Compound & Symmetry & Functional & Result & experiment \\
\hline
SrHgPBr & Pmm2 & DFT-PBE & lattice parameter along the a axis 4.540 Å; lattice parameter b 6.102 Å; c lattice constant 4.608 Å; crystallographic density D$_x$ 5.190 g/cm3; average nearest-neighbor distance 2.801 Å; minimum distance from Sr to its nearest neighbors 3.080 Å & - \\
BaGa2As2 & P21/c & DFT-PBEsol & lattice parameter along the a axis 7.449 Å; lattice parameter b 9.871 Å; c lattice constant 7.638 Å; crystallographic density D$_x$ 5.594 g/cm3; average nearest-neighbor distance 2.663 Å; conventional unit-cell parameter β 115.6 deg & a = 7.495 Å (single crystal, single-crystal X-ray diffraction, on the paper's own axes); BaGa2As2 (phase not stated): density = 5.53 g/cm³ (200 K, calculated from X-ray cell) \\